formula & space group & experiment & theory & atomic volume [Å³ per atom] \\
\hline
Ba2IP & R-3m & - & MACE-MPA-0 (machine-learned potential) & 40.9 \\
BaCaCuPt3 & R3m & - & SCAN+rVV10 & 18.8 \\
PtS5Se5Sn4 & Cm & - & PET-OMAD-S+D3(BJ) (machine-learned potential) & 21.3 \\
AgLi5S6Se2V2 & Cm & - & PBEsol & 25.9 \\
AuO2Rb5Te & P4/mmm & - & r²SCAN & 34.0 \\
Cu3NiO4 & Fmmm & - & HSE06 & 10.6 \\
CsPrS2 & R-3m & - & PET-OMat-S (machine-learned potential) & 32.2 \\
hexagonal close-packed Ba & - & Ba (Im-3m): volume 63.44 Å³/atom (300 K, diffraction) & r2SCAN+D3(BJ) & 63.6 \\